Formula; Space group; Case; Functional; Remark; Result; experiment
TiSn3S4Se4; C2/m; +1.2% uniaxial strain along [001]; r²SCAN; -; average volume per atom 24.8 Å³ per atom; -
PtSe2; -; sheet; GGA-PBE; -; CBM depth below vacuum 4.37 eV; -
zinc-blende InP; F-43m; -; DFT-LDA; -; average volume per atom 25.1 Å³ per atom; volume 25.27 Å³/atom (diffraction)
Zr3Co3Ge2Si; P-6; -; RPBE; doubtful; E_form -0.67 eV atom⁻¹; -
MgAl; R-3m; +1% uniaxial strain along [1-100]; GGA-PBEsol; -; mean lateral strain ε_lat -0.213 %; -
YAlN₂; R3̄m; keeping the YScN₂ lattice; GGA-PBEsol; -; CBM effective mass 0.35 m0; -
BiNbTe4; P21/m; at 3 GPa; r2SCAN+D3(BJ); -; average volume per atom 27.9 Å³ per atom; -
SnZrBi2Br2; -; sheet; HSE; -; calculated VBM–CBM gap 0.00 eV; -
SnSi₅; P3m1; -; MACE-MPA-0 (machine-learned potential); -; lowest optical phonon frequency at Γ (imaginary shown as negative) 73.59 cm^-1; -
InGaP2; Pmn21; -2.25% biaxial strain in the (001) plane; GW (G0W0@PBE); -; calculated VBM–CBM gap 1.52 eV; InGaP2 (phase not stated): band gap 1.83 eV (p-type layer in tandem cell)
greenockite (CdS); -; biaxially strained by +1% in the (0001) plane; HSE06@PBE; -; calculated VBM–CBM gap 2.10 eV; unstrained CdS (wurtzite, P63mc): band gap 2.41 eV (direct)
Ba2ZrPbO6; Fm-3m; -; GGA-PBEsol; -; "lattice parameter a 8.449 Å; density 7.369 g/cc; mean nearest-neighbor separation 2.262 Å; min. Ba–1NN distance 2.987 Å; maximum distance from Ba to its first-shell neighbors 2.987 Å"; -
beta-Co; -; -; GGA-PBE; -; "mean density of states in a window of roughly ±0.2 eV centred on EF 1.125 states/eV per atom; ⟨vF⟩ 3.832 10⁵ m/s; spin polarization near the Fermi level -73.50 %; max. atomic spin moment ms 1.685 μB"; Co (cubic close-packed (fcc), nanocrystalline, Fm-3m): ordered moment 1.8 μB (film, 21.6 nm, for Co, 300 K, SQUID magnetometry)
WNBr; P6̄m2; -; GGA-PBE; -; mean density of states in a window of roughly ±0.2 eV centred on EF 0.811 states/eV per atom; -
GeZrO₄; P4/nbm; -; GGA-PBE; -; average volume per atom 10.6 Å³ per atom; GeZrO4 (I41/a): volume 10.41 Å³/atom (diffraction)
HfNb₂N₃; P2/m; -; revTPSS; -; mean density of states in a window of roughly ±0.4 eV centred on EF 0.406 states/eV per atom; -
MnVAs₂Br₂; Pm; 1.5 GPa; GGA-PBE; -; "mean density of states in a window of roughly ±0.2 eV centred on EF 0.480 states/eV per atom; spin polarization near the Fermi level -9.87 %; max. atomic spin moment ms 2.685 μB"; -
ordered Si₀.₅Ge₀.₅; Pmma; biaxially strained by -1.2% in the (100) plane; GFN1-xTB (tight binding); -; average volume per atom 22.8 Å³ per atom; -
NbWTa₂S₃Te₃Se₂; P3m1; -3% (0001) biaxial strain, out-of-plane dimension fixed; r²SCAN; doubtful: it includes the strain energy of another functional's geometry; strain energy 18.32 meV atom⁻¹; -
Ga2SiO5; Pnma; -; GGA-PBEsol; -; CBM effective mass 0.33 m0; -
In₅ScN₆; Cm; -; rev-vdW-DF2; -; reciprocal of the direction-averaged inverse hole effective mass 0.251 m0; -
Sn₃P₄; P6₃/m; -; PET-MAD-S 1.6 (machine-learned potential); -; B0 48 GPa; -
ZnInAlS₄; I4̄; -; HSE06@PBE; -; calculated VBM–CBM gap 3.40 eV; -
Ti2Cr2AlN3; P63mc; -; optB88-vdW; -; calculated VBM–CBM gap 0.00 eV; -